First-principles data

| formula | symmetry | system | theory | remark | result | expt. |
|---|---|---|---|---|---|---|
| rock-salt TiN | Fm-3m | +2% biaxial strain in the (111) plane | GW (G0W0@PBEsol) | - | computed energy band gap 0.00 eV | unstrained TiN (rock-salt (B1), Fm-3m): band gap = 0 eV (a metal, no gap) |
| Ba2ScO3F | P4/nmm | in the unit cell of Ba2YO3F | DSH | - | computed energy band gap 6.61 eV | - |
| CsCl-type PdAl | - | (001) in-plane biaxial strain of +2.4% | HISS | doubtful: the k-mesh, or the interpolation on it, may be too coarse | volume per atom 14.5 Å3/atom | - |
| Na4ZnAs2 | R-3m | -2.4% biaxial strain in the (0001) plane, other dimensions held | DFT-HSE06 | - | computed smallest direct gap 1.374 eV; elastic strain energy 5.871 meV atom⁻¹; mean in-plane stress σ∥ (positive = tensile) -1.520 GPa | - |
| BeAg2SnTe4 | I-4 | - | DFT-HSE06 | - | computed energy band gap 1.19 eV | - |
| TaMoSi2C4 | P3m1 | external pressure of 4 GPa | DFT-r2SCAN | - | softest optical mode frequency at q = 0 (negative if unstable) 69.93 cm-1 | - |
| Sr2AlAu | Amm2 | - | r²SCAN+SOC | - | formation energy -0.53 eV atom⁻¹ | - |
| α-germanium(IV) nitride | - | uniaxial strain ∥ [11-20]: +2.4% | r²SCAN+D3(BJ) | - | elastic strain energy 5.638 meV atom⁻¹; uniaxial stress σ (positive in tension) 6.158 GPa | - |
| Mg3N2 | R-3c | at 4 GPa | DD-RSH-CAM | - | computed energy band gap 2.75 eV | Mg3N2 (Ia-3) at ambient pressure: band gap = 2.8 eV |
| CrSi2-type tantalum digermanide | - | - | DFT-r2SCAN | - | DOS near EF (about ±0.2 eV) 0.359 states/eV per atom | - |
| Cs3H2F | Immm | +1.5% biaxial strain in the (001) plane | DFT-HSE06 | - | computed smallest direct gap 3.800 eV | - |
| Y4N2BrCl5 | Cm | - | PET-OMAD-S (machine-learned potential) | - | speed of sound (shear waves, polycrystal) 2.163 km/s; θD from elastic constants 252.3 K | - |
| GaSc3N3As | P3m1 | - | DFT-r2SCAN | without LO-TO splitting | highest optical phonon frequency at Γ 640 cm-1 | - |
| TaIr5 | Cmmm | (001) in-plane biaxial strain of -0.75% | DFT-HSE06 | without LO-TO splitting | highest optical phonon frequency at Γ 224 cm-1 | - |
| Nb2WSi6 | C222 | - | DFT-HSE06 | - | volume per atom 14.0 Å3/atom | - |
| Sc3Zn | I4/mmm | - | DFT-HSE06 | doubtful: it relaxed to a cell whose proportions differ from the given one's by over 8% | C44 41.53 GPa | - |
| YLuO3 | Pnma | (001) in-plane biaxial strain of +3% | DFT-HSE06 | - | computed smallest direct gap 5.881 eV | - |
| CrB-type NbB | Cmcm | -0.8% biaxial strain in the (001) plane | SevenNet-0 (machine-learned potential) | - | softest optical mode frequency at q = 0 (negative if unstable) 134.6 cm-1 | - |
| ordered Cs0.5K0.5SbS0.5Se1.5 | P1 | (001) in-plane biaxial strain of -0.75% | DFT-r2SCAN | - | elastic strain energy 0.257 meV atom⁻¹; mean in-plane stress σ∥ (positive = tensile) -0.150 GPa | - |
| CsTlCu2Br3Cl | P1 | +2.4% biaxial strain in (001), no Poisson relaxation | DFT-PBEsol | - | elastic strain energy 2.692 meV atom⁻¹; mean in-plane stress σ∥ (positive = tensile) 0.505 GPa | - |
| BiGaO3 | Pcca | - | DD-r²SCANH | - | computed energy band gap 3.82 eV | - |
| NbWTe4 | Cm | - | DFT-r2SCAN | - | DOS near EF (about ±0.2 eV) 0.389 states/eV per atom | - |
| ScCuMnGe2 | I-4m2 | in the unit cell of YCuMnGe2 | DFT-PBEsol | - | softest optical mode frequency at q = 0 (negative if unstable) 90.56 cm-1 | - |
| bromine(V) fluoride | Cmc21 | external pressure of 1.5 GPa | r²SCAN+D3(BJ) | without LO-TO splitting | highest optical phonon frequency at Γ 679 cm-1 | - |
| CuAuIn2Te4 | I-4 | - | DFT-HSE06 | - | volume per atom 31.9 Å3/atom | - |
| copper aluminium diselenide | R3m | - | DFT (LDA) | - | DOS near EF (about ±0.2 eV) 0.085 states/eV per atom; relative energy E_rel (reference: I-42d structure) 94.51 meV atom⁻¹ | - |
| Pd2InF8 | C2/m | - | DFT (LDA) | - | formation energy -1.95 eV atom⁻¹ | - |
| MgSn2Sb2 | Cmc21 | - | DFT (LDA) | doubtful: it includes the strain energy of another functional's geometry | formation energy -0.06 eV atom⁻¹ | - |
| MgCoGa | I4mm | - | SevenNet-0 (machine-learned potential) | doubtful: it relaxed to a cell whose proportions differ from the given one's by over 8% | isotropic shear modulus μ (Hill approximation) 27.87 GPa; aggregate Young's modulus Y (VRH) 75.80 GPa; C11 145.2 GPa; C12 77.53 GPa; C13 83.04 GPa; C33 84.81 GPa | - |
| RbAgPtF6 | P312 | - | DFT-HSE06 | - | computed energy band gap 4.22 eV | - |
| MgZr3N | Pmmm | (100) in-plane biaxial strain of -2.4% | DFT-HSE06 | - | DOS near EF (about ±0.2 eV) 0.351 states/eV per atom; elastic strain energy 18.00 meV atom⁻¹; mean in-plane stress σ∥ (positive = tensile) -6.647 GPa | - |
| Na2Hf2O5 | C2/m | - | r²SCAN+D3(BJ)-ATM | - | average electron effective mass 0.53 m0 | - |